alpha-Li2Te2O5: theory against experiment

Volume
- calculated, r2SCAN+rVV10: 13.51 Å³/atom
- calculated, DFT (r2SCAN): 14.19 Å³/atom
- calculated, r2SCAN+D4: 13.7 Å³/atom
- lab: 13.79 Å³/atom (diffraction)